PBE+D3(BJ) gives CIPSe (space group P-31c, No. 163) a volume per atom of 22.6 Å3/atom. PBE predicts that Ti3Sc4O12 (space group R-3, No. 148) has a volume per atom of 10.9 Å3/atom. MACE-MPA-0 (machine-learned potential) gives Ag3CsS2 (space group C2/m, No. 12) a volume per atom of 25.3 Å3/atom. When it is measured, the volume is 24.09 Å³/atom (diffraction). MACE-MPA-0 (machine-learned potential) gives ordered Hf0.25Zr0.75 (space group P63/mmc, No. 194) a volume per atom of 23.2 Å3/atom. MACE-MPA-0 (machine-learned potential) predicts that PtAl2Th (space group Cmcm, No. 63) has a volume per atom of 20.2 Å3/atom. SevenNet-l3i5 (machine-learned potential) gives Al6AsP5 (space group P31m, No. 157) a volume per atom of 21.2 Å3/atom. r2SCAN+D3(BJ)-ATM predicts that Zr4S5O3 (space group Pm, No. 6) has a volume per atom of 18.5 Å3/atom. PBE+D3(BJ) gives PtHfTe4 (space group C2/m, No. 12) a volume per atom of 27.4 Å3/atom. SevenNet-0 (machine-learned potential) predicts that YSc2N3 (space group P-3m1, No. 164) has a volume per atom of 12.6 Å3/atom. PBEsol gives Zr2CSe (space group R-3m) a volume per atom of 16.2 Å3/atom. r2SCAN gives NaCl-type lithium hydride (remark: doubtful) a volume per atom of 7.9 Å3/atom. Experiment gives LiH (Fm-3m) a volume of 8.16 Å³/atom (diffraction). PET-OMat-S (machine-learned potential) predicts that Rh3Ag (space group Pm-3m, No. 221) has a volume per atom of 14.9 Å3/atom. PET-MAD-S 1.6 (machine-learned potential) predicts that NaSi2N3 (space group Cmc21) has a volume per atom of 10.5 Å3/atom. When it is measured, the volume is 10.59 Å³/atom (293 K, diffraction). PBE predicts that ordered Na0.5Li0.5Ta0.5Nb0.5O3 (space group R3, No. 146) has a volume per atom of 11.7 Å3/atom. GFN1-xTB (tight binding) predicts that hexagonal diamond Si (space group P63/mmc) has a volume per atom of 22.0 Å3/atom. Experiment gives Si (Fd-3m) a volume of 20.02 Å³/atom (diffraction). r2SCAN gives Hg2In3GaSe8 (space group C2) a volume per atom of 28.8 Å3/atom. PBEsol gives ordered Al0.5In0.5GaZnO4 (space group Pm, No. 6) a volume per atom of 11.0 Å3/atom. PBE gives ordered Cd0.5Zn0.5S (space group P3m1, No. 156) a volume per atom of 23.2 Å3/atom. PBEsol predicts that GeSnPCl (space group R3m, No. 160) has a volume per atom of 22.5 Å3/atom. MACE-MPA-0 (machine-learned potential) predicts that CuSrO2 (space group Cmcm, No. 63) has a volume per atom of 14.7 Å3/atom. PET-OMAD-S (machine-learned potential) gives SnAl3 (space group I4/mmm, No. 139) a volume per atom of 18.9 Å3/atom. PBEsol gives InBAl2Sb4 (space group Pmm2, No. 25) a volume per atom of 27.2 Å3/atom. LDA gives AgCuMg (space group Imma, No. 74) a volume per atom of 15.7 Å3/atom. MACE-MPA-0 (machine-learned potential) predicts that ordered AlTa0.5Nb0.5O4 (space group Cm, No. 8) has a volume per atom of 12.2 Å3/atom. PBE gives ordered Ga0.5Al0.5P0.5Sb0.5 (space group P3m1, No. 156) a volume per atom of 25.1 Å3/atom. PBEsol predicts that CaCd2Sb2 (space group C2/m) has a volume per atom of 27.9 Å3/atom. Experimentally, CaCd2Sb2 (P-3m1) has a volume of 28.44 Å³/atom (diffraction). PBE predicts that Hf2CN (space group P4/mmm, No. 123) has a volume per atom of 12.2 Å3/atom. PET-OMat-S (machine-learned potential) predicts that Sc3In3Ga2BAl3N12 (space group P3, No. 143) has a volume per atom of 12.6 Å3/atom. PET-OMAD-S (machine-learned potential) predicts that chalcopyrite silver indium sulfide has a volume per atom of 23.9 Å3/atom. As measured, it has a volume of 24.16 Å³/atom (diffraction). PET-OMat-S+D3(BJ) (machine-learned potential) predicts that Sc2AlN3 (space group Immm) has a volume per atom of 10.3 Å3/atom. PBEsol gives ordered Sn0.5Ge0.5O2 (space group I41md, No. 109) a volume per atom of 10.8 Å3/atom. LDA gives ordered PbS0.5Se0.5 (space group R3m, No. 160) a volume per atom of 26.3 Å3/atom.